Calculated properties

At the r2SCAN level, Na3SbO4 (trisodium antimonate) in P-43n, #218 (+2% (111) biaxial strain) shows a calculated band gap of 2.92 eV. At the PBEsol level, ZrTiV2Co4Si4 in Pm, #6 (+2% biaxial (001) strain at constant perpendicular cell length) shows a calculated band gap of 0.00 eV. According to PBEsol, TaW2N3 in Cm, #8 (lattice fixed to that of TaNb2N3) has a calculated band gap of 0.00 eV. At the PBE level, rhombohedral lanthanum aluminium oxide in R-3c, #167 shows a calculated band gap of 4.04 eV. Experiment gives LaAlO3 (R-3c) a band gap of 5.6 eV (single crystal, optical measurement). At the rev-vdW-DF2 level, MgFeSn2H6 in Amm2, #38 shows a calculated band gap of 0.00 eV. According to GW (G0W0 from PBE), Al2AsSb in R3m, #160 (uniaxial [11-20] strain of +3%) has a calculated band gap of 0.90 eV. According to PBEsol, In2Ga3AlSb6 in Pmm2, #25 has a calculated band gap of 0.00 eV. At the PBEsol level, ScNbGe4 in I422, #97 shows a calculated band gap of 0.00 eV. According to PBE, CoNi3Si2 in P-3m1, #164 has a calculated band gap of 0.00 eV. At the HSE06@PBE level, PbCaZr2O6 in P4/mmm, #123 shows a calculated band gap of 4.34 eV. At the vdW-DF-cx level, MnFeCo in P3m1, #156 shows a calculated band gap of 0.00 eV. At the HSE06 level, HfTiO4 in P-4m2 shows a calculated band gap of 3.88 eV. Experiment gives HfTiO4 (orthorhombic, Pbcn) an optical gap of 3.42 eV (film, annealed, indirect allowed transition, XPS Hf:Ti 0.38:0.62, optical absorption). According to PW91, full-Heusler MnCo2Si (lattice fixed to that of MnCo2Ge) has a calculated band gap of 0.00 eV. In the lab, unstrained MnCo2Si (full-Heusler, Fm-3m) shows a band gap of 0 eV (metallic, no gap). According to PBE, Ta3Ru2 in P4/mmm, #123 (+1% biaxial (100) strain at constant perpendicular cell length) has a calculated band gap of 0.00 eV. At the PBE+D3 level, KZn2BO3Cl2 in R32, #155 (-1.6% (0001) biaxial strain) shows a calculated band gap of 3.79 eV. Experiment gives unstrained KZn2BO3Cl2 (R32) an optical gap of 6.39 eV (UV absorption). According to PBE, SrSn2As2 in R-3m, #166 (-0.8% (0001) biaxial strain) has a calculated band gap of 0.00 eV. At the revPBE level, Hf6AlSiC4 in P-6m2, #187 shows a calculated band gap of 0.00 eV. At the PBE level, Hf2CoPt3Si4 in P-4m2, #115 (+1.5% (001) biaxial strain) shows a calculated band gap of 0.00 eV. According to GW (G0W0 from LDA), fluorite-type magnesium difluoride in Fm-3m, #225 has a calculated band gap of 10.85 eV. In experiments on MgF2 (P42/mnm), the band gap is 12.4 eV (reflectance). At the PBEsol level, Ga3AlO6 in Cm, #8 (+1.5% shear deformation between [100] and [010]) shows a calculated band gap of 2.46 eV. When Al0.5Ga1.5O3 (alloy, monoclinic beta, C2/m) is measured, the band gap is 5.15 eV (film, XPS energy loss onset). At the HSE06@PBE level, a sheet of Bi2S3 shows a calculated band gap of 1.68 eV. At the r2SCAN+rVV10 level, BN in Fmm2 (+2.4% biaxial strain in the (010) plane) shows a calculated band gap of 3.73 eV. In the lab, unstrained BN (phase not stated) shows a band gap of 5.9 eV (298 K). At the PBE level, SnGeSi2O8 in Immm, #71 shows a calculated band gap of 2.50 eV. According to PBEsol, Sb2O3 (antimony sesquioxide) in Pccn, #56 (+4.5% (001) biaxial strain) has a calculated band gap of 2.26 eV. In the lab, unstrained Sb2O3 (orthorhombic, Pccn) shows an optical gap of 3.3 eV.